Task: estimate the DFT (LDA) result for CSe2 (space group P42/mnm) (at 1.5 GPa).
Answer: average volume per atom 23.1 Å³ per atom

Task: estimate the DFT (r2SCAN) result for FeMn2TiO6 (iron manganese titanium oxide) (space group R3).
Answer: average volume per atom 10.3 Å³ per atom

Task: estimate the hybrid DFT (HSE06) result for Ti4Rh4Sb3As (space group P-43m).
Answer: average volume per atom 18.1 Å³ per atom

Task: estimate the DFT (LDA) result for wurtzite InAs.
Answer: average volume per atom 27.8 Å³ per atom
Measurements on InAs (F-43m) find a volume of 27.79 Å³/atom (diffraction).

Task: estimate the DFT-PBEsol result for Ru3Mo3Ni2 intermetallic (space group P4mm).
Answer: average volume per atom 13.4 Å³ per atom

Task: estimate the PET-OMat-S (machine-learned potential) result for Pt5FeZn4 intermetallic (space group P4/mmm).
Answer: average volume per atom 14.5 Å³ per atom

Q: What does DFT (r2SCAN) give for TiTa2Mo5 intermetallic (space group I4/mmm) (+0.8% uniaxial strain along [110])?
A: The average volume per atom is 16.2 Å³ per atom.

Q: What does HSE06+D3 give for Ga3AlSe3S (space group P3m1)?
A: The average volume per atom is 24.3 Å³ per atom.

Task: estimate the DFT (LDA) result for UMn4Al8 intermetallic (space group I4/mmm) (remark: doubtful).
Answer: average volume per atom 13.8 Å³ per atom
Experiment gives it a volume of 15.17 Å³/atom (diffraction).

Task: estimate the DFT (r2SCAN) result for WIr5 intermetallic (space group Amm2) (+1.2% biaxial strain in the (100) plane).
Answer: average volume per atom 14.7 Å³ per atom

Task: estimate the hybrid DFT (HSE06) result for Hf4CO (space group Imma).
Answer: average volume per atom 15.8 Å³ per atom

Task: estimate the MACE-MPA-0 (machine-learned potential) result for FeB (iron boride) (space group P-6m2) (-0.75% uniaxial strain along [1-100]).
Answer: average volume per atom 8.3 Å³ per atom
Experiment gives unstrained FeB (Pnma) a volume of 8.23 Å³/atom (300 K, diffraction).